La$_{3}$VO$_{6}$ (Cmc2$_{1}$)
functional: HSE06
formation enthalpy: -3.34 eV per atom

Ge$_{5}$Te$_{4}$S (Imm2)
functional: r²SCAN+rVV10
ρ: 5.82 g/cm3
energy above the convex hull of competing phases: 73 meV/atom
cohesion energy: 3.38 eV per atom

Cu$_{2}$CdGeTeS$_{3}$ (Cm), Mn incorporated on the Ge sublattice
functional: r²SCAN, against HSE06's band edges
acceptor charge transition level referenced to the VBM: 0.64 eV
depth ΔE of the deepest defect level from the closer of E$_{c}$ and E$_{v}$: 0.57 eV

BaMg$_{2}$O$_{3}$ (Cmc2$_{1}$)
functional: HSE06
HSE06 conduction-band complexity factor: 1
minimum eigenvalue of the electron effective mass tensor at the HSE06 level: 0.37 m_e
m$_{e}$* (HSE06, heaviest direction): 0.41 m_e
minimum vertical separation between the two lowest conduction bands near the CBM (HSE06): 0.47 eV
assured electron complexity factor (HSE06): 1
assured m*$_{DOS}$,e (HSE06): 0.38 m_e

V$_{2}$CP MAX phase(10$\bar{1}$0)
functional: r²SCAN
electron work function: 4.78 eV

Sr2Al2SiO7 (P-421m)
functional: r²SCAN+rVV10
ρ: 3.84 g/cm3
cohesion energy: 6.35 eV per atom

U$_{2}$O$_{2}$Te (I4/mmm)
functional: r²SCAN
crystal elongation from the Wulff construction: 1
degree of flatness of the equilibrium particle shape: 1.28
mean surface energy of the equilibrium morphology: 0.729 J/m2
energy of formation for a particle 5 nanometres in size: -2.570 eV per atom
sphericity of the Wulff shape: 0.93

KCu$_{2}$AsS$_{3}$(101) (P$\bar{1}$)
functional: r²SCAN
specific surface energy: 0.32 J/m2

ZrV$_{2}$O$_{6}$(20$\bar{1}$) (Cm)
functional: r²SCAN+U
specific surface energy: 0.70 J/m2

FeSnSbO$_{6}$ (P$\bar{3}$1c)
functional: HSE06
volume per atom: 11.3 Å3/atom

Ti$_{2}$TaSi$_{6}$ (C222)
functional: phonons alone in r²SCAN, at 300 K
electron mean free path λ at 300 K (r2SCAN): 15.4 nm

CeMgPd (P$\bar{6}$2m)
functional: r²SCAN+rVV10
remark: the magnetic order is undecided
maximum local magnetic moment: 1.02 Bohr magnetons
saturation magnetization: 0.21 T
unsigned degree of spin polarisation at E$_{F}$: 26 %
energy change from FM to the most stable non-FM ordering: 2 meV per magnetic atom

Bi$_{2}$(SeO$_{3}$)$_{2}$(SeO$_{4}$) (C2/c)
functional: r²SCAN+rVV10
self-trapped hole level depth: 1.77 eV
E$_{ST}$(h⁺): 0.723 eV

hexagonal InN
functional: r²SCAN+rVV10
volume per atom: 15.5 Å3/atom
experiment: volume 15.39 Å³/atom (diffraction)

Zr$_{4}$N(110) (Cmce)
functional: PBEsol
specific surface energy: 2.10 J/m2

Ca16Mg7TiBi16 (P1)
functional: HSE06
theoretical electronic band gap: 0.73 eV

ScSb$_{3}$Te$_{6}$ (R$\bar{3}$m)
functional: the single-layer tool (HSE06, on r²SCAN+rVV10's structure)
HSE06 energy gap of a single layer in vacuum: 1.14 eV

BaNi2Zn (Pmma), (001) surface, no spin
functional: r²SCAN
specific surface energy: 0.31 J/m2

Cd$_{2}$GeO$_{4}$ (R$\bar{3}$)
functional: r²SCAN
net spin moment: 0.00 μ_B/atom

AgIn$_{2}$AsTe$_{2}$ (I$\bar{4}$m2)
functional: r²SCAN+rVV10
volume per atom: 31.6 Å3/atom

forsterite (Mg$_{2}$SiO$_{4}$), native Si interstitial
functional: the study of a defect (r²SCAN, against HSE06's band edges)
defect formation energy for a midgap Fermi level, minimized over the allowed atomic chemical potentials: 4.30 eV
ΔE$_{f}$ of the interstitial (E$_{F}$ at mid-gap, μ of the pure element): 4.30 eV

Cs$_{2}$SCl$_{6}$ (Fm$\bar{3}$m)
functional: r²SCAN+rVV10
volume per atom: 28.8 Å3/atom

Y$_{3}$CuSn$_{2}$(001) (Pnma)
functional: r²SCAN+rVV10
specific surface energy: 1.35 J/m2

PbIn$_{2}$S$_{4}$ (Pnma)
functional: r²SCAN+rVV10
formation enthalpy: -0.77 eV per atom

GdFeO3-type BaZrS$_{3}$, neutral missing S atom
functional: r²SCAN+rVV10
vacancy-induced Δμ$_{tot}$: 0.00 Bohr magnetons

Na$_{3}$ZnSb$_{3}$(20$\bar{1}$) (C2/m)
functional: r²SCAN
remark: on (20−1), O next to Na and Zn, H to Na and Sb
r2SCAN activation energy for dissociation of adsorbed H$_{2}$O: 0.90 eV
dissociative adsorption barrier of gas-phase H$_{2}$O (r2SCAN): 0.29 eV
r2SCAN TS energy for H$_{2}$O dissociation relative to the gas-phase molecule and clean surface: 0.286 eV

YMoO3 (Pnma), pH: 7
functional: a Pourbaix diagram (r²SCAN, with tabulated energies of ions and oxides)
Pourbaix decomposition energy at pH 7 and 1.23 V: 0.83 eV per atom
mole fraction of constituent elements other than O and H leached or evolved as gas at 1.23 V, pH 7: 100 %
V(O-containing solid products)/V(parent) at pH 7, E = 1.23 V: 0.0

Ti$_{5}$TaC$_{3}$ (C2/m)
functional: r²SCAN
rigidity modulus: 55 GPa
Young modulus: 149 GPa

Ba$_{8}$Nb$_{7}$O$_{24}$(0001) (P3m1)
functional: r²SCAN
specific surface energy: 0.51 J/m2

NiPdGa (C2/m)
functional: r²SCAN
formation energy of the most stable exchange antisite pair: -0.05 eV

Tl$_{2}$Ba$_{2}$Ca$_{3}$Cu$_{4}$O$_{12}$ (Tl-2234)
functional: r²SCAN+rVV10
maximum local magnetic moment: 0.44 Bohr magnetons
saturation magnetization: 0.00 T
unsigned degree of spin polarisation at E$_{F}$: 0.00 %
energy change from FM to the most stable non-FM ordering: -31 meV per magnetic atom

Ge$_{3}$TeSe$_{2}$ (P3m1)
functional: G0W0 with spin-orbit coupling
theoretical electronic band gap: 0.59 eV